Computed values

As measured, LaOs2 (Fd-3m) has a volume of 19.29 Å³/atom (diffraction). DFT (r2SCAN) gives C15 LaOs2 in Fd-3m, cubic a V/N of 19.2 Å³/atom. N12-SX gives Ca2Ir4LiSi3 in P-4m2, tetragonal a calculated energy band gap of 0.00 eV. DFT (r2SCAN) predicts that CaRuO4 in I4_1/amd, tetragonal has an orientationally averaged effective hole mass (harmonic average) of 3.324 m_e and a maximum atom-resolved spin moment of 1.072 μ_B. DFT (r2SCAN) gives Ba2AlNbO6 in Fm-3m, cubic a bulk modulus of 176 GPa. HSE06+D3(BJ) predicts that C32H34N2O2S2 in P-1, triclinic (under 1.5 GPa pressure) (remark: doubtful: the cell isn't fully relaxed) has a lowest zone-center optical phonon frequency (negative if imaginary) of 40.74 cm^-1. DFT (r2SCAN) gives V4C2GaSn in P-6m2, hexagonal a C33 of 301.7 GPa, a C44 of 123.5 GPa, a Hill-averaged Poisson ratio of 0.244, a speed of sound (longitudinal, polycrystalline) of 6.851 km/s, a shear sound speed (polycrystalline) of 3.988 km/s and a Debye temperature from elastic constants of 566.9 K. PBEsol+SOC predicts that NbIrCoCu in F-43m, cubic has a N(E) within ~0.2 eV of EF of 0.368 states/eV per atom. DFT (LDA) predicts that Ti5Ta in Amm2, orthorhombic has a N(E) within ~0.2 eV of EF of 1.471 states/eV per atom. MACE-MPA-0 (machine-learned potential) gives Co2NiGeSi2 in P4/mmm, tetragonal (remark: without LO-TO splitting) a maximum zone-center phonon frequency (no LO-TO splitting) of 339 cm^-1. TASK predicts that KMg4Sb3 in R-3m, rhombohedral has an average electron effective mass of 0.31 m_e. DFT (PBEsol) predicts that ordered GaP0.875Sb0.125 in I-42m, tetragonal ((001) biaxial strain, ε = -1.6%) has an average electron effective mass of 0.33 m_e. DFT (LDA) predicts that Fe2Co3PtNi2 in Cmmm, orthorhombic has a ΔEf of -0.04 eV atom⁻¹. SevenNet-0 (machine-learned potential) predicts that NaLiCuF6 in P-31c, trigonal has a shear sound speed (polycrystalline) of 2.095 km/s and a Debye temperature from elastic constants of 302.2 K. DFT (r2SCAN) predicts that Al2NP in Cm, monoclinic has a ΔEf of -0.99 eV atom⁻¹. DFT (LDA) gives Ge3S2Te4 in P3m1, trigonal ((0001) biaxial strain, ε = +0.5%) a calculated energy band gap of 0.00 eV. PBEsol+DMFT gives MnHgBr2 in C2/m, monoclinic a calculated energy band gap of 2.42 eV. hybrid DFT (HSE06) gives TaMo2 in Fd-3m, cubic a bulk modulus of 256 GPa. In experiments on MgGeO3 (ilmenite, R-3), the density is 4.97 g/cm³. hybrid DFT (HSE06) gives MgGeO3 in R-3, rhombohedral (R-3 chemical order, 62% hetero-pairs) a ρ of 4.892 g cm⁻³, a mean distance to the closest neighbouring atom of 1.854 Å, a lattice constant a of 5.008 Å and a unit-cell edge length c of 27.18 Å. DFT (r2SCAN) gives W5V2 in I4/mmm (on the lattice of Nb5V2) a N(E) within ~0.2 eV of EF of 0.591 states/eV per atom. SevenNet-l3i5+D3(BJ) (machine-learned potential) predicts that brookite (TiO2) (+1.8% [001]/[100] shear strain) has a strain energy Es of 1.006 meV per atom and a τ_shear of 1.651 GPa. hybrid DFT (HSE06) predicts that ZrPd5Ga in P4/mmm (-2% uniaxial strain along [001]) has a V/N of 16.0 Å³/atom. DFT (r2SCAN) predicts that CaNbVO6 in P-1, triclinic (P-1 chemical order, 67% hetero-pairs) (remark: doubtful) has an average electron effective mass of 2.03 m_e. hybrid DFT (HSE06) gives Ba5ZnCd5 in Amm2, orthorhombic ((001) biaxial strain, ε = +2%) a calculated energy band gap of 0.00 eV. hybrid DFT (HSE06) predicts that CrRu8 in I4/mmm, tetragonal (remark: without LO-TO splitting) has a maximum zone-center phonon frequency (no LO-TO splitting) of 243 cm^-1.